When rhombohedral Ge$_{2}$SiC (R3m) (at 6 GPa) is calculated with CHGNet 0.3.0 (machine-learned potential), the volume per atom is 14.7 Å3/atom.

When In2GeHfO7 (Cm) is calculated with PBE, the volume per atom is 14.8 Å3/atom.

When tetragonal Pb$_{2}$HfTiO$_{6}$ (I4/m) (+1.6% equibiaxial strain in (001)) is calculated with PBE, the volume per atom is 13.6 Å3/atom.

When orthorhombic W$_{2}$Ta$_{2}$Si$_{3}$Ge (Pmm2) is calculated with PBEsol, the volume per atom is 15.3 Å3/atom.

When MnZn (Pm-3m) is calculated with PBEsol, the volume per atom is 12.7 Å3/atom. In experiments on MnZn (Pm-3m), the volume is 14.47 Å³/atom (diffraction).

When L12 Ni3Pt (Pm-3m) is calculated with vdW-DF-C09, the volume per atom is 11.7 Å3/atom.

We ran rev-vdW-DF2 on monoclinic WReTe$_{4}$ (Cm) and found that its volume per atom is 25.9 Å3/atom.

We ran PBEsol on monoclinic Co$_{2}$AgAl$_{3}$ (Cm) and found that its volume per atom is 13.2 Å3/atom.